Computed values

Formula & Space group & Case & Functional & Remark & Result & observed \\
\hline
SnCl$_{3}$ & C2/m & at 4 GPa & rVV10 & doubtful: the cells may differ in a second way, such as a distortion that only some of them made, so their differences needn't come from the stated change & computed band gap 1.35 eV & - \\
Ag$_{2}$CdSnS$_{4}$ & Pm & - & r2SCAN & - & formation energy -0.41 eV per atom & Ag2CdSnS4 (phase not stated): formation enthalpy -0.4966 eV/atom (298 K) \\
Mn$_{3}$Pt & Pm$\bar{3}$m & +1% biaxial strain in the (110) plane & PBEsol & doubtful & density of states within about 0.2 eV of the Fermi level 0.605 states/eV per atom; mean Fermi velocity 3.814 10⁵ m/s; spin polarisation near the Fermi level -16.11 %; largest spin moment on one atom 2.596 μB; energy relative to the unstrained cell -133.5 meV/atom; mean in-plane stress, positive in tension -3.607 GPa & Mn3Pt (Pm-3m): ordered moment 3 μB (for Mn, give or take 0.3, at 77 K, by neutron diffraction, on a powder) \\
ZnAu$_{2}$F$_{8}$ & C2/m & - & rVV10 & without LO-TO splitting & highest zone-center phonon 564 cm⁻¹ & - \\
Ag$_{2}$PbSeTe$_{2}$ & Cmc2$_{1}$ & - & PBEsol & - & computed band gap 0.00 eV & - \\
RhScAl$_{2}$S$_{6}$ & R$\bar{3}$ & - & PBEsol & - & electron effective mass 1.12 electron masses & - \\
CuAuV2O6 & R3 & - & LDA & doubtful: it includes the strain energy of another functional's geometry & energy of mixing from CuVO3 and AuVO3 in the R-3 structure 50.88 meV/atom & - \\
BaRhGa & P4/nmm & - & r2SCAN & - & bulk modulus 25 GPa & - \\
MgZn$_{2}$S$_{3}$ & I$\bar{4}$m2 & - & PET-OMat-S (machine-learned potential) & - & volume 21.1 Å³ per atom & - \\
Y$_{3}$Au$_{2}$Ga & P4/mmm & -0.75% uniaxial strain along [100] & PBEsol & without LO-TO splitting & highest zone-center phonon 168 cm⁻¹ & - \\
WN & P63/mmc & - & optB86b-vdW & - & density of states within about 0.2 eV of the Fermi level 0.408 states/eV per atom; mean Fermi velocity 7.889 10⁵ m/s; energy relative to the Cm structure 145.5 meV/atom & - \\
Ba$_{3}$S$_{2}$Se & P$\bar{3}$m1 & - & PBEsol & - & elastic constant C13 32.92 GPa; elastic constant C33 67.27 GPa; elastic constant C44 33.86 GPa; Poisson's ratio (Hill average) 0.264; longitudinal speed of sound in a polycrystal 4.069 km/s; transverse speed of sound in a polycrystal 2.304 km/s & - \\